At the optB86b-vdW level, Nd2Te3 (Pnma) shows a lattice constant a of 12.298 Å, a unit-cell parameter b of 4.400 Å and a unit cell dimension c of 11.891 Å. In experiments on it, a = 12.186, b = 4.387, c = 11.869 Å (153 K, diffraction, on the paper's own axes).

According to r²SCAN+D3, AgNbO3 (#57) has a lattice constant a of 5.548 Å, a unit-cell parameter b of 5.611 Å and a unit cell dimension c of 15.544 Å. Experimentally, AgNbO3 (Pbcm) has a = 5.547, b = 5.604, c = 15.642 Å (polycrystal, 295 K, on the paper's own axes).

At the r²SCAN+D4 level, K2Ce(PO4)2 (#141) shows a lattice constant a of 6.845 Å and a unit cell dimension c of 17.663 Å. When it is measured, a = 7.032, c = 16.68 Å (diffraction).

According to r²SCAN+D3, η-AuSn4 (#68) has a lattice constant a of 6.533 Å, a unit-cell parameter b of 11.772 Å and a unit cell dimension c of 6.493 Å. In experiments on it, a = 6.547, b = 11.757, c = 6.496 Å (X-ray diffraction, on the paper's own axes).

According to revPBE, Na2Ti6O13 (#12) has a lattice constant a of 15.428 Å, a unit-cell parameter b of 3.774 Å, a unit cell dimension c of 9.346 Å and a unit cell parameter beta of 99.63 deg.

At the rVV10 level, Sb2O5 (C2/c) shows a lattice constant a of 12.947 Å, a unit-cell parameter b of 4.902 Å, a unit cell dimension c of 5.535 Å and a unit cell parameter beta of 103.66 deg. Measurements on Sb2O5 (C2/c) find a = 12.65, b = 4.78, c = 5.42 Å (powder, X-ray diffraction, on the paper's own axes).

According to BEEF-vdW, CdI2-type GeI2 (#164) has a lattice constant a of 4.355 Å and a unit cell dimension c of 7.399 Å. Experimentally, it has a = 4.249, c = 6.833 Å (hexagonal, single crystal).

At the vdW-DF3-opt2 level, Cs2In2(Te4O10)(TeO3)2 (#2) shows a lattice constant a of 5.831 Å, a unit-cell parameter b of 7.733 Å, a unit cell dimension c of 11.240 Å, a lattice angle α of 79.55 deg, a unit cell parameter beta of 89.35 deg and a unit-cell parameter γ of 68.88 deg.

At the PBEsol level, Cs (Fm-3m) shows a lattice constant a of 7.584 Å.

According to r2SCAN, BaV2O5(SeO3) (#62) has a lattice constant a of 14.064 Å and a unit cell dimension c of 9.021 Å. Experiment gives it a = 13.929, b = 5.379, c = 8.985 Å (296 K, diffraction, on the paper's own axes).

At the HSEsol level, perovskite KMgF3 (#221) shows a lattice constant a of 3.958 Å. Experiment gives KMgF3 (Pm-3m) a = 4.01 Å (perovskite, cubic perovskite cell).

According to r²SCAN+D4, Zn3In2S6 (P3m1) has a lattice constant a of 3.862 Å and a unit cell dimension c of 18.160 Å. Measurements on Zn3In2S6 (P3m1) find a = 3.87, c = 18.9 Å (X-ray diffraction).

At the PBE level, Pb2MnO4 (#114) shows a lattice constant a of 13.059 Å and a unit cell dimension c of 5.197 Å. When it is measured, a = 12.773, c = 5.142 Å (diffraction).

At the AM05 level, CsNbB2O6 (Pmn21) shows a lattice constant a of 7.593 Å, a unit-cell parameter b of 4.022 Å and a unit cell dimension c of 9.806 Å. When CsNbB2O6 (Pmn21) is measured, a = 7.527, b = 3.988, c = 9.717 Å (diffraction, on the paper's own axes).

According to vdW-DF-cx, CsCdInTe3 (C2/c) has a lattice constant a of 12.535 Å, a unit-cell parameter b of 12.531 Å, a unit cell dimension c of 24.539 Å and a unit cell parameter beta of 97.36 deg.

According to r²SCAN0, scheelite-type NaIO4 has a lattice constant a of 5.290 Å and a unit cell dimension c of 11.711 Å. When it is measured, a = 5.331, c = 11.954 Å (tetragonal).

At the vdW-DF3-opt2 level, skutterudite CeFe4P12 shows a lattice constant a of 7.766 Å. In experiments on it, a = 7.792 Å (filled skutterudite, X-ray diffraction).

At the optB88-vdW level, RbOs2O6 (#227) shows a lattice constant a of 10.181 Å. In experiments on it, a = 10.114 Å (β-pyrochlore).

At the r2SCAN level, MgAl2O4 spinel shows a lattice constant a of 8.084 Å. In experiments on it, a = 8.08 Å.

According to r2SCAN, Fe2GeO4 (#227) has a lattice constant a of 8.387 Å. Experimentally, it has a = 8.411 Å (spinel).

At the r2SCAN level, Co3O4 (#227) shows a lattice constant a of 8.051 Å. In the lab, it shows a = 8.083 Å (spinel).

At the vdW-DF3-opt2 level, SiB6 (Pm-3m) shows a lattice constant a of 4.125 Å. Experiment gives SiB6 (Pm-3m) a = 4.13 Å (diffraction).

According to r²SCAN+D3, RhSn2 (I4/mcm) has a lattice constant a of 6.402 Å and a unit cell dimension c of 5.675 Å. When it is measured, a = 6.4, c = 5.64 Å (C16, above 500 C form).

At the MS2 level, eitelite Na2Mg(CO3)2 shows a lattice constant a of 4.919 Å and a unit cell dimension c of 16.306 Å. Experiment gives Na2Mg(CO3)2 (R-3) a = 4.946, c = 16.422 Å (diffraction).